DFT (r2SCAN) gives the (100) tetragonal ZnAuFe surface (space group P4/nmm) (11.8 Å film) a calculated band gap of 0.00 eV.
HISS gives the (100) tetragonal BiIn2Ti5 surface (space group I4/mmm) (6.3 Å film) a calculated band gap of 0.00 eV.
HISS predicts that the (100) tetragonal Sc4CNO2 surface (space group I4/mmm) (11.2 Å film) has a calculated band gap of 0.00 eV.
DFT (r2SCAN) predicts that Cs2PuO2Br4 (space group C2/m) has a calculated band gap of 0.93 eV.
DFT (r2SCAN) predicts that the (001) surface of ScGe2 (space group Cmcm) (3.8 Å film) has a calculated band gap of 0.00 eV. In the lab, bulk ScGe2 (Cmcm) shows a band gap of 0 eV (a metal, no gap).
hybrid DFT (HSE06) predicts that AlGaSe3 (space group Cc) has a calculated band gap of 2.94 eV.
DFT (r2SCAN) gives the (001) surface of W6Ag (space group C2/m) (10.5 Å film) a calculated band gap of 0.00 eV.
sX-LDA predicts that the (001) monoclinic Li2TeS3 surface (space group P21/c) (3.8 Å film) has a calculated band gap of 2.39 eV. Experimentally, bulk Li2TeS3 (P21/c) has an optical gap of 1.95 eV (at an unstated temperature, from the optical absorption spectrum).
hybrid DFT (HSE06) gives the (100) triclinic GaFrSSe surface (space group P-1) (5.5 Å film) a calculated band gap of 3.48 eV.
DFT (PBEsol) gives monoclinic Al8P5BiAs2 (space group Pm) (remark: doubtful: the gap is so narrow that the bands may be crossed or inverted) a calculated band gap of 0.08 eV.
DFT (PBEsol) predicts that rhombohedral BC2V6 (space group R-3) has a calculated band gap of 0.00 eV.
HISS gives the (100) tetragonal PdCs2I2Cl4 surface (space group I4/mmm) (8.0 Å film) a calculated band gap of 3.20 eV.